Relaxed structures from a DFT study of Rh on Al's site in LaAlO3 (R-3c)

They can include metastable forms and reference structures, such as a clean host or a free molecule. Learned potentials proposed many of the starting structures, and made any amorphous part.

A periodic cell (Al15La16O48Rh), relaxed in r2SCAN with forces of up to 0.17 eV/Å left:
80
Lattice="-5.3688 3.0997 8.7405 -5.3688 -3.0997 -8.7405 0 -6.1993 8.7405" pbc="T T T"
La -5.368 -3.095 -5.477
Al -2.685 -1.551 -4.369
O -5.23 -4.645 -3.282
O -6.777 -2.439 -3.278
O -4.091 -2.201 -3.269
Al -5.369 -3.099 -2.189
La -5.363 -6.166 -1.087
O -6.646 -4 -1.103
O -3.958 -3.754 -1.093
La -8.033 -1.571 -1.089
O -5.514 -1.553 -1.091
La -2.711 -1.557 -1.091
Al -2.685 -4.649 0.001
Al -5.369 0 0.001
Rh -0.001 0 0.001
O -5.099 -7.669 1.145
O -6.778 -5.577 1.067
O -4.091 -5.238 1.135
O -7.863 -3.125 1.12
La -5.372 -3.105 1.095
O -2.509 -3.073 1.059
O -9.465 -1.046 1.149
O -4.146 -0.922 1.125
O -6.809 -0.635 1.073
O -1.542 -0.567 1.156
Al -5.368 -6.164 2.21
Al -8.025 -1.569 2.21
Al -2.714 -1.566 2.209
O -6.646 -7.131 3.247
O -3.957 -6.802 3.324
La -8.069 -4.659 3.278
La -2.668 -4.658 3.281
O -5.574 -4.645 3.289
O -9.283 -2.482 3.318
O -3.937 -2.507 3.275
O -6.605 -2.157 3.283
O -1.242 -2.186 3.251
O -8.228 0.01 3.258
La -5.37 0.023 3.283
O -2.875 -0.03 3.328
Al -5.37 -3.1 4.371
Al -0.001 -3.1 4.371
Al -2.685 1.549 4.371
O -7.864 -6.17 5.414
O -1.456 -3.718 5.424
O -6.782 0.601 5.418
La -5.368 -6.223 5.461
O -2.51 -6.21 5.483
O -9.496 -4.014 5.491
O -4.135 -4.042 5.461
O -6.802 -3.691 5.467
O -5.165 -1.555 5.455
La -8.075 -1.541 5.461
La -2.668 -1.542 5.46
O -4.094 0.93 5.495
Al -8.025 -4.633 6.534
Al -2.714 -4.631 6.532
Al -5.371 -0.036 6.533
O -9.197 -5.632 7.586
O -6.593 -5.278 7.617
O -1.274 -5.154 7.594
O -2.876 -3.074 7.622
O -6.648 -0.961 7.608
O -5.641 1.47 7.598
O -3.93 -5.565 7.668
O -8.23 -3.126 7.683
La -5.369 -3.094 7.652
O -3.962 -0.624 7.675
Al -2.685 -1.55 8.742
La -8.026 -4.643 9.83
O -5.228 -4.647 9.833
La -2.71 -4.628 9.828
O -6.782 -2.446 9.837
O -4.093 -2.2 9.845
La -5.374 -0.035 9.831
Al -5.37 -3.101 10.932
O -6.649 -3.998 12.011
O -3.962 -3.76 12.021
O -5.51 -1.556 12.025
La -5.371 -3.106 14.22

A periodic cell (Al15La16O48Rh, charge +2, atomic moments summing to 1.9 μB), relaxed in r2SCAN with forces of up to 0.20 eV/Å left:
80
Lattice="-5.3688 3.0997 8.7405 -5.3688 -3.0997 -8.7405 0 -6.1993 8.7405" pbc="T T T"
Rh -5.368 -3.099 -8.739
La -5.375 -3.094 -5.398
Al -2.685 -1.551 -4.369
O -5.241 -4.645 -3.283
O -6.767 -2.426 -3.282
O -4.082 -2.217 -3.266
Al -5.372 -3.1 -2.19
La -5.367 -6.106 -1.115
O -6.664 -3.971 -1.105
O -3.977 -3.788 -1.097
La -7.977 -1.609 -1.112
O -5.476 -1.557 -1.089
La -2.772 -1.587 -1.121
Al -2.686 -4.649 0.001
Al -5.37 0 0
O -5.118 -7.73 1.13
O -6.757 -5.566 1.06
O -4.082 -5.279 1.126
O -7.894 -3.115 1.114
La -5.372 -3.101 1.115
O -2.521 -3.052 1.05
O -9.493 -1.021 1.101
O -4.103 -0.89 1.11
O -6.805 -0.658 1.073
O -1.447 -0.558 1.141
Al -5.371 -6.154 2.218
Al -8.014 -1.572 2.215
Al -2.723 -1.57 2.218
O -6.649 -7.118 3.237
O -1.258 -2.199 3.244
O -8.223 0.007 3.25
O -3.971 -6.831 3.313
La -2.693 -4.654 3.29
La -8.055 -4.646 3.286
O -5.556 -4.641 3.291
O -9.305 -2.453 3.299
O -3.952 -2.491 3.27
O -6.617 -2.18 3.288
La -5.358 -0.002 3.287
O -2.844 -0.024 3.309
Al -5.368 -3.099 4.373
Al -0.001 -3.1 4.37
Al -2.685 1.55 4.371
O -7.897 -6.175 5.432
O -1.434 -3.745 5.442
La -8.045 -1.545 5.45
O -6.768 0.631 5.43
La -5.382 -6.201 5.454
O -2.52 -6.207 5.494
O -9.481 -4.001 5.496
O -4.121 -4.024 5.454
O -6.788 -3.71 5.47
O -5.184 -1.555 5.454
La -2.688 -1.553 5.456
O -4.092 0.922 5.505
Al -8.017 -4.629 6.525
Al -2.722 -4.627 6.527
Al -5.368 -0.043 6.526
O -9.292 -5.642 7.601
O -6.635 -5.31 7.63
O -1.247 -5.18 7.645
La -5.364 -3.101 7.621
O -2.845 -3.086 7.631
O -6.656 -0.921 7.616
O -5.622 1.532 7.616
O -3.931 -5.544 7.667
O -8.217 -3.146 7.692
O -3.985 -0.634 7.685
Al -2.686 -1.55 8.742
O -5.259 -4.643 9.829
O -6.761 -2.412 9.836
O -4.075 -2.231 9.848
La -7.964 -4.617 9.863
La -2.761 -4.593 9.857
La -5.372 -0.095 9.857
Al -5.37 -3.102 10.932
O -6.658 -3.983 12.011
O -3.973 -3.772 12.025
O -5.498 -1.556 12.024
La -5.369 -3.103 14.145

A periodic cell (Al15La16O48Rh, charge +4), relaxed in r2SCAN with forces of up to 0.11 eV/Å left:
80
Lattice="-5.3688 3.0997 8.7405 -5.3688 -3.0997 -8.7405 0 -6.1993 8.7405" pbc="T T T"
Rh -5.369 -3.098 -8.731
La -5.37 -3.088 -5.384
Al -5.368 -6.199 -4.36
Al -2.684 -1.55 -4.36
Al -8.052 -1.55 -4.36
O -5.272 -4.643 -3.275
O -6.758 -2.401 -3.264
O -4.073 -2.235 -3.264
Al -5.366 -3.099 -2.178
La -5.362 -6.099 -1.104
O -6.672 -3.95 -1.092
O -3.983 -3.811 -1.091
La -7.969 -1.603 -1.104
O -5.451 -1.557 -1.076
La -2.778 -1.592 -1.114
Al -8.053 -4.649 0.01
Al -2.683 -4.649 0.011
Al -5.368 0 0.01
O -5.122 -7.73 1.121
O -6.743 -5.546 1.074
O -4.074 -5.288 1.138
O -7.926 -3.11 1.121
La -5.372 -3.101 1.123
O -2.543 -3.048 1.054
O -9.494 -0.981 1.108
O -4.094 -0.864 1.129
O -6.801 -0.676 1.08
O -1.439 -0.557 1.163
Al -5.37 -6.155 2.231
Al -8.008 -1.574 2.23
Al -2.725 -1.569 2.231
O -6.65 -7.119 3.24
O -1.261 -2.216 3.246
O -8.203 0.009 3.249
O -3.975 -6.841 3.321
La -2.683 -4.652 3.299
La -8.05 -4.638 3.295
O -5.537 -4.648 3.302
O -3.959 -2.481 3.277
O -9.312 -2.431 3.311
O -6.624 -2.197 3.294
La -5.363 -0.003 3.3
O -2.828 -0.033 3.336
Al -5.368 -3.099 4.379
O -7.908 -6.165 5.423
O -6.761 0.642 5.44
La -5.374 -6.202 5.462
O -2.533 -6.208 5.51
O -9.474 -3.981 5.517
O -4.113 -4.004 5.464
O -1.425 -3.766 5.451
O -6.776 -3.72 5.483
O -5.199 -1.553 5.459
La -2.687 -1.557 5.467
La -8.051 -1.549 5.459
O -4.086 0.921 5.521
Al -8.011 -4.63 6.53
Al -2.729 -4.624 6.531
Al -5.366 -0.045 6.53
O -9.297 -5.643 7.596
O -6.641 -5.334 7.633
La -5.366 -3.097 7.638
O -2.812 -3.087 7.639
O -6.663 -0.909 7.623
O -5.612 1.533 7.638
O -3.936 -5.521 7.681
O -1.242 -5.216 7.651
O -8.193 -3.15 7.706
O -3.992 -0.649 7.688
O -5.285 -4.642 9.838
La -7.961 -4.604 9.874
La -2.764 -4.596 9.863
O -6.753 -2.391 9.852
O -4.064 -2.25 9.853
La -5.373 -0.101 9.867
Al -5.37 -3.099 10.941
O -6.662 -3.966 12.025
O -3.978 -3.799 12.024
O -5.464 -1.556 12.038
La -5.366 -3.108 14.143

A periodic cell (Al15La16O48Rh, charge +4, atomic moments summing to 3.7 μB), relaxed in r2SCAN:
80
Lattice="-5.3688 3.0997 8.7405 -5.3688 -3.0997 -8.7405 0 -6.1993 8.7405" pbc="T T T"
La -5.37 -3.092 -5.379
Al -2.685 -1.55 -4.369
O -5.261 -4.649 -3.277
O -6.761 -2.415 -3.276
O -4.076 -2.234 -3.273
Al -5.366 -3.099 -2.188
La -5.364 -6.095 -1.123
O -6.666 -3.952 -1.096
O -3.983 -3.801 -1.094
La -7.97 -1.604 -1.119
O -5.454 -1.553 -1.093
La -2.784 -1.587 -1.124
Al -2.685 -4.65 0.001
Al -5.37 0 0.001
Rh 0 0 0.001
O -5.148 -7.744 1.098
O -6.75 -5.562 1.06
O -4.08 -5.305 1.117
O -7.922 -3.115 1.119
La -5.378 -3.099 1.118
O -2.545 -3.06 1.061
O -9.494 -0.962 1.093
O -4.1 -0.877 1.115
O -6.805 -0.676 1.068
O -1.446 -0.583 1.115
Al -5.374 -6.155 2.221
Al -8.009 -1.572 2.219
Al -2.725 -1.568 2.222
O -6.652 -7.108 3.238
O -1.263 -2.207 3.245
O -8.2 0.009 3.243
O -3.978 -6.849 3.3
La -8.049 -4.644 3.288
O -5.531 -4.639 3.283
La -2.694 -4.649 3.297
O -3.958 -2.469 3.28
O -9.315 -2.434 3.293
O -6.626 -2.193 3.288
La -5.359 -0.004 3.287
O -2.823 -0.02 3.305
Al -5.369 -3.1 4.371
Al -0.001 -3.1 4.371
Al -2.685 1.55 4.371
O -7.916 -6.18 5.439
O -1.424 -3.765 5.449
La -8.048 -1.55 5.449
O -6.76 0.648 5.44
La -5.378 -6.197 5.451
O -2.538 -6.209 5.5
O -9.476 -3.994 5.495
O -4.114 -4.007 5.455
O -6.781 -3.731 5.462
O -5.209 -1.56 5.459
La -2.69 -1.558 5.453
O -4.088 0.908 5.505
Al -8.015 -4.632 6.52
Al -2.73 -4.628 6.523
Al -5.365 -0.044 6.522
O -9.293 -5.617 7.627
O -6.638 -5.324 7.625
La -5.364 -3.101 7.626
O -2.817 -3.085 7.624
O -6.659 -0.895 7.625
O -5.591 1.545 7.645
O -3.935 -5.524 7.674
O -1.246 -5.237 7.651
O -8.193 -3.14 7.682
O -3.989 -0.638 7.681
Al -2.686 -1.55 8.742
O -5.285 -4.647 9.834
O -6.757 -2.398 9.838
O -4.073 -2.248 9.838
La -7.954 -4.614 9.864
La -2.771 -4.595 9.865
La -5.372 -0.104 9.862
Al -5.373 -3.102 10.93
O -6.664 -3.965 12.015
O -3.98 -3.784 12.021
O -5.479 -1.551 12.019
La -5.37 -3.106 14.123

A periodic cell (Al15La16O48Rh, charge -2), relaxed in r2SCAN with forces of up to 0.13 eV/Å left:
80
Lattice="-5.3688 3.0997 8.7405 -5.3688 -3.0997 -8.7405 0 -6.1993 8.7405" pbc="T T T"
La -5.385 -3.074 -5.541
O -5.237 -4.656 -3.282
O -6.746 -2.432 -3.315
O -4.049 -2.223 -3.227
Al -5.362 -3.1 -2.19
La -5.386 -6.197 -1.095
O -6.668 -3.99 -1.129
O -3.994 -3.782 -1.062
La -8.093 -1.584 -1.076
O -5.546 -1.565 -1.093
La -2.626 -1.551 -1.065
Al -5.368 -0.019 -0.002
O -6.715 -5.628 0.99
O -2.456 -3.085 1.007
O -9.373 -1.016 1.023
O -7.837 -3.167 1.132
La -5.361 -3.105 1.074
O -4.137 -0.94 1.093
O -6.76 -0.666 1.106
O -1.55 -0.556 1.132
O -4.048 -5.213 1.202
O -4.901 -7.666 1.589
Al -8.04 -1.557 2.187
Al -2.709 -1.559 2.175
Al -5.345 -6.116 2.293
O -6.721 -7.072 3.243
O -5.673 -4.579 3.246
O -3.953 -2.526 3.206
O -1.268 -2.19 3.232
O -8.276 0.057 3.232
La -8.117 -4.679 3.277
La -2.626 -4.646 3.269
O -9.327 -2.446 3.257
O -6.654 -2.121 3.325
La -5.384 0.038 3.257
O -2.9 -0.033 3.331
O -3.972 -6.6 3.591
Al -2.682 -7.726 4.396
Al -5.373 -3.102 4.352
O -6.738 0.554 5.331
O -7.848 -6.155 5.385
O -4.113 -4.089 5.389
O -9.455 -3.976 5.416
O -1.454 -3.707 5.388
O -5.086 -1.58 5.399
La -8.105 -1.539 5.432
La -5.386 -6.241 5.505
O -6.776 -3.679 5.51
La -2.643 -1.528 5.451
O -2.398 -6.255 5.587
O -4.059 0.922 5.552
Al -8.027 -4.635 6.515
Al -2.725 -4.624 6.51
Al -5.385 -0.149 6.499
O -9.214 -5.661 7.433
O -6.728 -1.185 7.445
O -3.971 -5.555 7.641
O -6.621 -5.303 7.64
O -1.371 -4.988 7.639
O -2.929 -3.047 7.559
O -8.32 -3.197 7.72
La -5.368 -3.141 7.653
O -3.964 -0.702 7.681
O -5.738 1.08 7.694
Rh -0.032 -6.07 8.616
Al -8.055 -1.591 8.722
Al -2.681 -1.578 8.724
La -8.08 -4.697 9.797
O -5.205 -4.667 9.84
La -2.666 -4.646 9.806
O -6.736 -2.451 9.782
La -5.345 0.024 9.772
O -4.04 -2.244 9.875
Al -5.381 -3.111 10.927
O -6.706 -3.978 11.971
O -5.505 -1.557 12.008
O -4.025 -3.787 12.067
Al -2.693 -4.645 13.112
Al -5.375 0.007 13.078
La -5.341 -3.124 14.302

A periodic cell (Al15La16O48Rh, charge -1, atomic moments summing to 1 μB), relaxed in r2SCAN with forces of up to 0.22 eV/Å left:
80
Lattice="-5.3688 3.0997 8.7405 -5.3688 -3.0997 -8.7405 0 -6.1993 8.7405" pbc="T T T"
La -5.389 -3.078 -5.529
O -5.216 -4.659 -3.274
O -6.719 -2.438 -3.343
O -4.035 -2.231 -3.221
Al -5.366 -3.109 -2.193
O -6.695 -3.986 -1.152
La -5.381 -6.208 -1.062
La -8.067 -1.569 -1.081
O -5.551 -1.555 -1.105
La -2.7 -1.554 -1.077
O -4.006 -3.77 -1.043
Al -5.372 -0.006 -0.006
O -6.734 -5.574 1.001
O -2.443 -3.061 1.025
O -9.387 -1.098 1.049
O -7.827 -3.156 1.141
La -5.37 -3.1 1.087
O -4.105 -0.92 1.067
O -6.757 -0.656 1.115
O -4.997 -7.567 1.233
O -4.028 -5.171 1.225
O -1.495 -0.563 1.245
Al -5.358 -6.128 2.233
Al -8.033 -1.573 2.2
Al -2.71 -1.567 2.196
O -6.703 -7.123 3.194
O -3.976 -2.518 3.204
O -8.305 0.041 3.203
La -8.091 -4.672 3.282
La -2.648 -4.657 3.289
O -5.646 -4.628 3.283
O -9.329 -2.472 3.271
O -1.294 -2.203 3.301
O -6.659 -2.136 3.344
La -5.371 0.017 3.259
O -2.912 -0.039 3.334
O -4.002 -6.742 3.454
Al -5.371 -3.108 4.365
Al -8.055 1.543 4.366
Al -2.685 1.543 4.366
O -6.741 0.526 5.277
O -7.826 -6.174 5.4
O -4.083 -4.075 5.389
O -9.455 -4.011 5.431
La -8.092 -1.561 5.445
O -5.093 -1.588 5.448
O -2.434 -6.256 5.529
La -5.365 -6.229 5.474
O -6.763 -3.696 5.53
O -1.409 -3.744 5.462
La -2.645 -1.544 5.455
O -4.033 0.907 5.537
Al -8.035 -4.644 6.533
Al -2.707 -4.642 6.531
Al -5.381 -0.085 6.495
O -9.247 -5.651 7.487
O -6.712 -1.04 7.506
O -5.745 1.352 7.497
O -3.985 -5.555 7.616
La -5.374 -3.108 7.648
O -2.917 -3.059 7.592
O -6.638 -5.29 7.661
O -1.354 -5.12 7.683
O -8.301 -3.153 7.708
O -4.009 -0.637 7.733
Al -8.053 -1.557 8.736
Al -2.687 -1.558 8.736
Rh -5.37 3.09 8.735
La -8.046 -4.66 9.807
O -5.193 -4.657 9.836
La -2.675 -4.642 9.813
O -6.734 -2.447 9.778
La -5.364 -0.008 9.8
O -4.047 -2.227 9.886
Al -5.374 -3.107 10.927
O -6.706 -3.986 11.952
O -5.523 -1.556 12.01
O -4.019 -3.775 12.076
Al -5.372 -0.005 13.105
La -5.35 -3.143 14.263

A periodic cell (Al15La16O48Rh, charge +1, atomic moments summing to 1 μB), relaxed in r2SCAN with forces of up to 0.18 eV/Å left:
80
Lattice="-5.3688 3.0997 8.7405 -5.3688 -3.0997 -8.7405 0 -6.1993 8.7405" pbc="T T T"
La -5.378 -3.092 -5.43
Al -2.685 -1.55 -4.369
O -5.238 -4.648 -3.277
O -6.773 -2.429 -3.273
O -4.083 -2.209 -3.264
Al -5.368 -3.099 -2.189
La -5.361 -6.141 -1.105
O -6.654 -3.986 -1.102
O -3.97 -3.773 -1.093
La -8.005 -1.589 -1.108
O -5.492 -1.556 -1.086
La -2.735 -1.572 -1.107
Al -2.686 -4.649 0.001
Al -5.37 0 0.001
Rh -0.001 0 0
O -6.765 -5.569 1.065
O -4.088 -5.262 1.129
O -7.885 -3.113 1.111
La -5.367 -3.102 1.116
O -2.515 -3.063 1.053
O -9.498 -1.011 1.137
O -4.122 -0.904 1.118
O -6.812 -0.648 1.07
O -5.101 -7.71 1.152
O -1.495 -0.544 1.167
Al -5.369 -6.161 2.215
Al -8.023 -1.567 2.212
Al -2.714 -1.567 2.212
O -6.65 -7.12 3.246
O -1.251 -2.196 3.249
O -3.966 -6.816 3.322
La -8.061 -4.651 3.288
La -2.679 -4.653 3.285
O -5.564 -4.643 3.291
O -9.294 -2.466 3.308
O -3.944 -2.5 3.274
O -6.613 -2.171 3.283
O -8.225 0.009 3.254
La -5.367 0.005 3.283
O -2.861 -0.029 3.323
Al -5.369 -3.1 4.371
Al -0.001 -3.1 4.371
Al -2.685 1.549 4.371
O -7.882 -6.172 5.418
O -1.446 -3.732 5.434
O -6.772 0.616 5.419
La -5.378 -6.206 5.457
O -2.518 -6.208 5.487
O -9.487 -4.004 5.493
O -4.126 -4.032 5.458
O -6.796 -3.7 5.467
O -5.175 -1.556 5.451
La -8.057 -1.545 5.455
La -2.682 -1.548 5.452
O -4.091 0.922 5.495
Al -8.025 -4.633 6.53
Al -2.716 -4.633 6.53
Al -5.37 -0.039 6.528
O -9.243 -5.655 7.577
O -6.617 -5.297 7.623
O -1.242 -5.186 7.608
La -5.369 -3.101 7.625
O -2.852 -3.087 7.631
O -6.65 -0.94 7.614
O -5.637 1.51 7.591
O -3.928 -5.555 7.671
O -8.222 -3.137 7.689
O -3.974 -0.631 7.677
Al -2.685 -1.55 8.742
La -7.997 -4.628 9.85
O -5.244 -4.643 9.828
O -6.768 -2.426 9.833
O -4.085 -2.215 9.844
La -5.376 -0.06 9.848
La -2.734 -4.612 9.851
Al -5.372 -3.1 10.93
O -6.655 -3.989 12.008
O -3.969 -3.771 12.018
O -5.501 -1.553 12.02
La -5.367 -3.104 14.18

A periodic cell (Al15La16O48Rh, charge +3, atomic moments summing to 0.9 μB), relaxed in r2SCAN with forces of up to 0.15 eV/Å left:
80
Lattice="-5.3688 3.0997 8.7405 -5.3688 -3.0997 -8.7405 0 -6.1993 8.7405" pbc="T T T"
La -5.384 -3.093 -5.364
Al -5.368 -6.196 -4.368
O -5.358 -4.587 -3.355
O -4.091 -2.209 -3.277
O -6.759 -2.299 -3.197
Al -5.362 -3.095 -2.183
O -3.96 -3.895 -1.189
La -5.372 -6.1 -1.147
O -6.65 -3.962 -1.088
La -7.974 -1.61 -1.115
La -2.752 -1.581 -1.124
O -5.375 -1.615 -0.996
Rh -5.367 -9.296 0.002
Al -8.052 -4.646 0.001
Al -2.683 -4.647 0.001
O -5.341 -7.612 0.916
O -8.081 -3.01 0.988
O -2.633 -2.989 0.968
O -4.093 -5.273 1.117
La -5.36 -3.101 1.102
O -6.823 -0.644 1.068
O -1.488 -0.549 1.107
O -6.767 -5.379 1.201
O -4.122 -0.764 1.218
O -9.503 -0.735 1.292
Al -5.368 -6.147 2.224
Al -8.007 -1.575 2.223
Al -2.727 -1.571 2.223
O -3.969 -7.031 3.145
O -6.606 -2.364 3.147
O -1.242 -2.308 3.148
O -6.644 -7.128 3.227
La -2.697 -4.656 3.286
La -8.028 -4.636 3.283
O -9.295 -2.451 3.312
O -3.937 -2.496 3.285
La -5.37 -0.004 3.275
O -5.388 -4.739 3.427
O -8.035 -0.083 3.394
O -2.731 -0.087 3.404
Al -8.052 -7.746 4.371
Al -2.684 -7.747 4.372
Al -5.367 -3.097 4.371
O -8.003 -6.108 5.34
O -2.699 -6.11 5.349
O -5.349 -1.455 5.317
O -1.44 -3.744 5.432
La -5.363 -6.188 5.467
O -6.798 -3.697 5.458
La -2.707 -1.56 5.46
La -8.045 -1.539 5.46
O -4.091 0.935 5.516
O -9.492 -3.886 5.594
O -4.129 -3.829 5.598
O -6.766 0.836 5.596
Al -8.008 -4.622 6.52
Al -2.728 -4.619 6.521
Al -5.367 -0.045 6.519
O -1.232 -5.457 7.452
O -6.612 -5.43 7.524
O -3.968 -0.815 7.54
O -9.247 -5.643 7.636
La -5.372 -3.094 7.64
O -6.642 -0.922 7.625
O -3.912 -5.55 7.675
O -8.1 -3.205 7.775
O -2.652 -3.183 7.755
O -5.395 1.419 7.827
Al -5.368 -6.196 8.742
O -5.362 -4.577 9.739
O -4.085 -2.23 9.831
La -7.981 -4.614 9.865
La -2.766 -4.584 9.861
O -6.776 -2.297 9.933
La -5.36 -0.092 9.888
Al -5.372 -3.098 10.926
O -3.977 -3.893 11.942
O -6.646 -3.983 12.02
O -5.38 -1.605 12.097
La -5.35 -3.101 14.109

A periodic cell (Al15La16O48Rh, charge -2), relaxed in r2SCAN with forces of up to 0.31 eV/Å left:
80
Lattice="-5.3688 3.0997 8.7405 -5.3688 -3.0997 -8.7405 0 -6.1993 8.7405" pbc="T T T"
La -5.36 -3.094 -5.406
Al -5.366 -6.206 -4.353
O -4.126 -2.249 -3.365
O -6.81 -2.463 -3.275
O -5.304 -4.674 -3.211
Al -5.388 -3.089 -2.171
La -2.669 -1.559 -1.157
O -5.46 -1.501 -1.17
La -5.337 -6.204 -1.062
O -3.926 -3.709 -1.129
La -8.175 -1.501 -1.1
O -6.622 -3.928 -1.006
Al -2.717 -4.636 0.044
Al -5.382 -0.014 -0.018
Rh -5.689 -9.096 0.503
O -1.623 -1.287 0.799
O -4.87 -7.347 0.939
O -6.895 -0.718 0.944
O -6.855 -5.553 1.117
O -4.186 -5.14 1.067
La -5.409 -3.085 1.078
O -8.038 -3.128 1.164
O -4.219 -0.954 1.157
O -2.701 -3.278 1.311
O -9.587 -0.952 1.345
Al -5.334 -6.11 2.186
Al -2.735 -1.627 2.197
Al -8.066 -1.544 2.229
O -2.694 0.035 3.114
O -6.58 -2.144 3.229
O -8.085 0.073 3.221
O -6.555 -7.083 3.267
O -3.9 -6.758 3.307
La -2.654 -4.651 3.291
La -8.088 -4.643 3.272
O -5.514 -4.594 3.258
O -1.227 -2.173 3.287
La -5.366 0.026 3.272
O -3.922 -2.358 3.442
O -9.225 -2.405 3.466
Al -5.383 -3.092 4.38
O -4.085 0.75 5.271
O -7.89 -6.226 5.403
O -6.85 -3.755 5.372
O -1.455 -3.815 5.395
O -6.822 0.577 5.443
La -5.368 -6.221 5.456
O -4.157 -4.056 5.487
O -9.516 -4.025 5.506
La -8.081 -1.551 5.491
La -2.678 -1.538 5.479
O -2.56 -6.249 5.575
O -5.316 -1.626 5.562
Al -8.015 -4.635 6.519
Al -5.37 -0.035 6.516
Al -2.726 -4.623 6.575
O -5.37 1.53 7.389
O -2.845 -2.994 7.539
O -9.117 -5.555 7.589
O -6.536 -5.236 7.57
O -8.147 -3.041 7.617
O -3.939 -0.63 7.622
O -3.943 -5.486 7.749
O -1.351 -5.118 7.705
La -5.377 -3.069 7.674
O -6.644 -0.82 7.758
Al -2.711 -1.534 8.737
O -4.15 -2.287 9.738
La -8.028 -4.682 9.772
La -2.732 -4.635 9.837
La -5.423 0.049 9.796
O -5.32 -4.72 9.916
O -6.821 -2.495 9.862
Al -5.379 -3.089 10.946
O -5.426 -1.479 11.939
O -3.907 -3.736 11.969
O -6.576 -3.905 12.144
Al -2.656 -4.663 13.05
Al -8.029 -4.63 13.101
La -5.344 -3.107 14.363
